Ga$_4$AuAgPt$_2$ [No. 6] by MACE-MPA-0 (machine-learned potential) -> volume per atom 18 Å³ per atom
Cu$_5$Ag [No. 10] by optB88-vdW+SOC -> density of states within about 0.2 eV of the Fermi energy 0.271 states/eV per atom
AlCu$_4$Ag$_2$ [No. 44] by SOGGA -> density of states within about 0.2 eV of the Fermi energy 0.279 states/eV per atom
Ag3CuS2 [I41/a], -1.6% biaxial strain in the (001) plane by DFT (r2SCAN) -> lattice parameter along the a axis 9.055 Å, c 11.07 Å, D$_{calc}$ 6.601 g/cm³, mean nearest-neighbour (NN) spacing 2.338 Å, min. Ag–1NN distance 2.449 Å, maximum distance from Ag to its first-shell neighbors 2.811 Å [observed: unstrained Ag3CuS2 (jalpaite, I41/amd): density 6.93 g/cm³]
Bi$_2$CN$_2$O$_2$ [No. 194] by SCAN (remark: doubtful) -> CBM effective mass 0.74 m0
ordered Ge$_{0.5}$Si$_{0.5}$O$_2$ [No. 113], under biaxial strain of -1.6% in the (100) plane by DFT-PBEsol -> min. optical phonon freq. at Γ (imag. as negative) 185.1 cm^-1, ⟨ε$_∞$⟩ 3.831, static refractive index n(0) averaged over directions 1.957
CuBaAsF [No. 129] by DFT-PBEsol -> elastic stiffness constant C$_{33}$ 79.29 GPa, elastic stiffness constant C$_{44}$ 36.07 GPa, Poisson's ratio (Voigt–Reuss–Hill average) 0.292, longitudinal acoustic velocity (polycrystalline average) 4.103 km/s, v$_t$ (polycrystal) 2.223 km/s, θ$_D$ from elastic constants 273.4 K
Au$_4$HfSc$_5$ [No. 123] by PET-OMat-S (machine-learned potential) -> bulk modulus K 94 GPa
C9H9ClN2O2 [P-1] by HSE06+D3(BJ) -> volume per atom 10 Å³ per atom [observed: volume 10.20 Å³/atom (298 K, diffraction)]
tetragonal calcium tungstate, +4.5% [110]/[001] shear strain by DFT-PBEsol -> median photon energy hν for optical transitions 8.027 eV, ΔE vs. the undeformed cell 2.275 meV per atom, tangential stress 1.237 GPa
C$_{26}$H$_{18}$Se$_2$ [No. 2], P = 0.5 GPa by rVV10 (remark: doubtful: the cell isn't fully relaxed) -> volume per atom 10 Å³ per atom [observed: C26H18Se2 (P-1) at ambient pressure: volume 11.06 Å³/atom (292 K, diffraction)]
Ga$_2$NiFe$_4$ [No. 166] by optB88-vdW -> calculated band gap 0.0 eV